Calculations on Ga<sub>5</sub>In<sub>3</sub>Sb<sub>8</sub> [I-4m2] with LDA yield a V/N of 30 A^3/atom.
Calculations on Al2P [P-3m1] with MS0 yield a V/N of 17 A^3/atom.
With PET-MAD-S 1.6 (machine-learned potential), we obtain for NaLiZrSe3 [C2/m] (+0.8% biaxial strain in the (001) plane) a V/N of 23 A^3/atom.
With r²SCAN, we obtain for Ca<sub>3</sub>SrS<sub>4</sub> [P4/mmm] a V/N of 24 A^3/atom.
Calculations on 2H-tungsten(IV) selenide [P6<sub>3</sub>/mmc] (under an applied pressure of 1.5 GPa) with PET-OMAD-S+D3(BJ) (machine-learned potential) yield a V/N of 18 A^3/atom. When WSe2 (P63/mmc) at ambient pressure is measured, the volume is 20.15 Å³/atom (diffraction).
Calculations on MoInO<sub>4</sub>F [C2/m] (uniaxially strained by -1.5% along [001]) with r2SCAN+rVV10 (remark: doubtful: it relaxed to a cell whose proportions differ from the given one's by over 8%) yield a V/N of 16 A^3/atom.
With vdW-DF3-opt2, we obtain for Ga4P3As [P-43m] a V/N of 21 A^3/atom.
With LDA, we obtain for AlCdPSe [R3m] a V/N of 23 A^3/atom.
Calculations on MoTaN [P4/nmm] with LDA yield a V/N of 12 A^3/atom. Experiment gives it a volume of 12.34 Å³/atom (diffraction).
With LDA, we obtain for Ti2C [P42/mnm] a V/N of 13 A^3/atom.
With HSE06, we obtain for NaLa2NbO6 [R3] a V/N of 14 A^3/atom.
With PET-OMAD-S (machine-learned potential), we obtain for Al<sub>8</sub>PtPd<sub>3</sub> [Pm-3m] a V/N of 17 A^3/atom.
With SevenNet-l3i5 (machine-learned potential), we obtain for AlTiAu<sub>2</sub> [P4/mmm] a V/N of 17 A^3/atom.
Calculations on NaO<sub>2</sub>F<sub>2</sub> [C2/m] with HSE06 yield a V/N of 13 A^3/atom.
With HSE12s, we obtain for HfTe [P-6m2] a V/N of 23 A^3/atom.
Calculations on Cu2SO [Fmmm] with PBEsol yield a V/N of 14 A^3/atom.
With MACE-MPA-0 (machine-learned potential), we obtain for ZnCdMgS<sub>3</sub> [P3m1] (-1.2% (0001) biaxial strain) a V/N of 23 A^3/atom.
With BEEF-vdW, we obtain for gallia (Ga<sub>2</sub>O<sub>3</sub>) [R3m] (-1.5% (0001) biaxial strain) a V/N of 11 A^3/atom. Experiment gives unstrained Ga2O3 (C2/m) a volume of 10.44 Å³/atom (273 K, diffraction).
Calculations on In2NiCu [P4/mmm] with r²SCAN yield a V/N of 16 A^3/atom.
With PBEsol, we obtain for Zn<sub>4</sub>MgSe<sub>2</sub>Te<sub>3</sub> [R3m] (uniaxially strained by -2% along [1-100]) a V/N of 26 A^3/atom.
With r²SCAN, we obtain for Th<sub>2</sub>NPO [P3m1] a V/N of 19 A^3/atom.
With PET-OMat-S (machine-learned potential), we obtain for Ga4N3As [Cm] a V/N of 14 A^3/atom.
With N12, we obtain for SrNiGe3 [I4mm] a V/N of 18 A^3/atom.
Calculations on Al<sub>3</sub>PdAg<sub>3</sub> [I4mm] with r²SCAN yield a V/N of 16 A^3/atom.
With HSE12s, we obtain for Ga<sub>4</sub>InMgO<sub>8</sub> [F-43m] a V/N of 11 A^3/atom.
Calculations on GaPtGe [F-43m] with PET-OMat-S (machine-learned potential) yield a V/N of 18 A^3/atom.
Calculations on Hf<sub>4</sub>N [Pm-3m] (uniaxially strained by -2.25% along [001]) with SCAN+rVV10 yield a V/N of 17 A^3/atom.
With PET-OMAD-S (machine-learned potential), we obtain for In<sub>7</sub>PSb<sub>6</sub> [I-4m2] a V/N of 33 A^3/atom.
With PBEsol, we obtain for SnTi<sub>2</sub>Mg [P4/mmm] a V/N of 18 A^3/atom.
With PBEsol, we obtain for PtSi<sub>2</sub> [Cmce] a V/N of 15 A^3/atom.
With HSE06, we obtain for Cu3As2O8 [P-1] (remark: not the ground state) a V/N of 12 A^3/atom. In experiments on Cu3As2O8 (P21/c), the volume is 11.85 Å³/atom (diffraction).
With r²SCAN, we obtain for TaRh4Al5 [P4/mmm] a V/N of 14 A^3/atom.